Computed values

DFT-PBEsol predicts that GeSiC$_2$ (space group R3m) (under biaxial strain of -1% in the (11$\bar{2}$0) plane) has a lattice constant a of 3.134 Å, a lattice constant c of 15.31 Å, a density of 4.740 g/cm³, a mean distance to the nearest neighbour of 1.890 Å, a shortest distance from Ge to its first shell of neighbours of 1.933 Å and a longest distance from Ge to its first shell of neighbours of 1.971 Å. DFT-PBEsol predicts that NaCl-type SnS (remark: without LO-TO splitting) has a highest zone-center phonon of 39 cm-1. optB88-vdW gives Pt3S2Se4 (space group P-3m1) (remark: doubtful) a density of states within about 0.2 eV of the Fermi level of 0.161 states/eV per atom. DFT-r2SCAN predicts that Cr$_3$InN (space group Pm$\bar{3}$m) has a volume of 12 Å³/atom. DFT-PBE predicts that a 2D sheet of Bi$_2$Te$_2$S has a hole mass (harmonic mean over directions) of 0.360 m_e. DFT (LDA) predicts that CeRu4P12 (space group Im-3) (at 4 GPa) (remark: without LO-TO splitting) has a highest zone-center phonon of 449 cm-1. DFT-PBEsol gives BaSrRuO$_4$ (space group I4mm) (under biaxial strain of -1.5% in the (001) plane) a lattice constant a of 3.827 Å, a lattice constant c of 13.20 Å, a density of 6.698 g/cm³, a mean distance to the nearest neighbour of 2.152 Å, a shortest distance from Sr to its first shell of neighbours of 2.585 Å and a longest distance from Sr to its first shell of neighbours of 2.711 Å. MS2 gives Ca$_3$Pb (space group Pm$\bar{3}$m) (under biaxial strain of +1% in the (110) plane) (remark: doubtful: the average over energy may be far from the value at the Fermi level itself, and can even change the other way) a density of states within about 0.2 eV of the Fermi level of 0.371 states/eV per atom and a mean Fermi velocity of 1.530 10⁵ m/s. PET-OMat-S (machine-learned potential) predicts that NbVO$_5$ (space group Pmn2$_1$) (-1% axial strain in the [010] direction) has a volume of 14 Å³/atom. DFT (LDA) gives CsCd4As3 (space group R-3m) a density of states within about 0.2 eV of the Fermi level of 0.047 states/eV per atom. DFT-r2SCAN gives CaOsO$_2$Se (space group P4/mmm) a density of states within about 0.2 eV of the Fermi level of 0.427 states/eV per atom. HSE06@PBE predicts that SrGaGeH (space group P3m1) (under biaxial strain of -2% in the (10$\bar{1}$0) plane) has a computed band gap of 1.0 eV. DFT-PBE gives CuAl2-type AgIn$_2$ (under biaxial strain of +0.8% in the (001) plane) a volume of 24 Å³/atom. Measurements on unstrained AgIn2 (I4/mcm) find a volume of 22.17 Å³/atom (diffraction). AM05 predicts that Ta2WSi3C6 (space group P3m1) has a computed band gap of 0.0 eV. DFT (LDA) predicts that MnB$_4$ (space group Immm) (spins antiparallel between neighbouring (110) planes) has a density of states within about 0.4 eV of the Fermi level of 0.295 states/eV per atom, a largest spin moment on one atom of 0.000 μB and an energy relative to the ferromagnetic start of 17.00 meV per Mn atom. MACE-MPA-0 (machine-learned potential) gives Al$_2$B$_4$N$_5$Sb (space group P3m1) (remark: doubtful: it includes the strain energy of another functional's geometry) a formation energy of -0.1 eV/atom. DFT-r2SCAN predicts that Ti$_3$AlC (space group Pm$\bar{3}$m) has a lowest optical phonon at the zone centre (negative if imaginary) of 222.0 cm⁻¹. PET-MAD-S 1.6 (machine-learned potential) gives Ga$_3$P$_2$N (space group Cc) (+3% axial strain in the [100] direction) a volume of 17 Å³/atom. EAM (force field) predicts that CoCu$_2$Al$_2$ (space group Imm2) (remark: doubtful: it relaxed to a cell whose proportions differ from the given one's by over 8%) has a shear modulus (Hill average) of 26.49 GPa and a Young's modulus (Hill average) of 72.29 GPa. r²SCAN+D3(BJ)+SOC predicts that Ta$_3$NbC$_4$ (space group Pm$\bar{3}$m) has a volume of 11 Å³/atom. vdW-DF-C09 gives MnNiP$_2$S$_6$ (space group C2) (under biaxial strain of -2.4% in the (001) plane) a magnetic moment of 0.3 μB/atom. PBEsol0 predicts that BaSrTi2O6 (space group P4/mmm) (on the lattice of BaSrHf2O6) has a computed smallest direct gap of 3.486 eV. When BaSrTi2O6 (alloy, Pm-3m) is measured, the smallest direct gap is 3.96 eV (film, optical transmittance). DFT-PBEsol gives GeSi$_5$N$_8$ (space group Pm) (+2.4% biaxial strain in (010), no Poisson relaxation) a mean in-plane stress, positive in tension of 12.55 GPa. SevenNet-l3i5 (machine-learned potential) predicts that Mo$_4$Ag (space group I4/mmm) (remark: without LO-TO splitting) has a highest zone-center phonon of 207 cm-1. MACE-MPA-0 (machine-learned potential) predicts that Pd$_5$NiSi$_3$ (space group Amm2) has a lowest optical phonon at the zone centre (negative if imaginary) of 34.30 cm⁻¹. LDA (VWN) predicts that AuBiAsF (space group P3m1) (remark: doubtful: the cell's symmetry or starting geometry may have kept it from a lower structure) has a density of states within about 0.2 eV of the Fermi level of 0.548 states/eV per atom and a mean Fermi velocity of 5.156 10⁵ m/s. MS2 predicts that SnTiI8 (space group P2) (remark: doubtful) has an electron effective mass of 1.24 m_e. rev-vdW-DF2 gives α-SnO (space group P4/nmm) (+3% biaxial strain in (001), no Poisson relaxation) a mean distance to the nearest neighbour of 2.277 Å, a shortest distance from Sn to its first shell of neighbours of 2.277 Å and a longest distance from Sn to its first shell of neighbours of 2.277 Å. DFT-PBEsol gives Fe$_3$NiP$_4$ (space group Pm) (+3% axial strain in the [100] direction) a density of states within about 0.2 eV of the Fermi level of 0.489 states/eV per atom, an energy relative to the unstrained cell of 11.01 meV/atom and a uniaxial stress, positive in tension of 10.18 GPa. RPBE gives TaGe2 (space group P6222) a density of states within about 0.2 eV of the Fermi level of 0.382 states/eV per atom. PET-OMat-S+D3(BJ) (machine-learned potential) predicts that Al$_3$NPAs (space group P3m1) (-1.2% axial strain in the [0001] direction) has a volume of 17 Å³/atom. DFT-r2SCAN predicts that Cs$_2$HfBr$_3$I$_3$ (space group R3m) has a volume of 42 Å³/atom.